Computed values

When Sr2NbHfO6 (P4/mmm) is calculated with PBE, the N(E) within ~0.2 eV of EF is 0.229 states/eV per atom. When Ag (Fm-3m) (+1.2% uniaxial strain along [110]) is calculated with SCC-DFTB (tight binding) (remark: doubtful: the differences between the cells may be largely numerical noise or rounding), the N(E) within ~0.2 eV of EF is 0.339 states/eV per atom and the average electron speed at the Fermi level is 11.66 10⁵ m/s. When MgZrSb2 (R-3m) is calculated with PBE, the calculated band gap is 0.00 eV. When rhombohedral Hf₃Zr₃AlGe (R3̄) (in the unit cell of Hf₃Zr₃AlSn) is calculated with LAK, the N(E) within ~0.4 eV of EF is 1.063 states/eV per atom. We ran HSE06@PBE on In2GaAlO6 (R3) (+2% uniaxial strain along [0001], other dimensions held) and found that its calculated minimum direct energy gap is 3.718 eV. We ran optB88-vdW on monoclinic Pt₃S₂Se₄ (C2/m) (-2.4% isotropic strain within the (001) plane) (remark: doubtful: it relaxed to a cell whose proportions differ from the given one's by over 8%) and found that its minimum optical phonon frequency ω_min at the Γ point (imaginary modes negative) is 82.87 cm⁻¹. When orthorhombic Pt₃Pd₃Si₂ (Pmmm) is calculated with PBE, the N(E) within ~0.2 eV of EF is 0.330 states/eV per atom. We ran PBEsol on fluorite-type LuH2 (Fm-3m) and found that its E_form is -0.74 eV per atom. As measured, it has a formation enthalpy of -208 kJ/mol. When rhombohedral aluminum oxide (R3m) (uniaxially strained by +1.5% along [112̄0], zero transverse strain) is calculated with rigid-ion Morse (force field), the strain energy is 2.235 meV atom⁻¹ and the uniaxial normal stress (compression negative) is 5.372 GPa. We ran LDA on marcasite-type OsAs₂ ((010)-plane biaxial strain: +1.5%, cell clamped out of plane) and found that its strain energy is 9.998 meV atom⁻¹ and its half-trace of the in-plane stress tensor (compression negative) is 6.043 GPa. We ran MEAM (force field) on Co (Fd-3m) and found that its E − E_hcp is 145.4 meV atom⁻¹. When cubic NbZn₂ (Fd3̄m) is calculated with r2SCAN, the average volume per atom is 14.7 Å3/atom. As measured, NbZn2 (P63/mmc) has a volume of 15.02 Å³/atom (diffraction).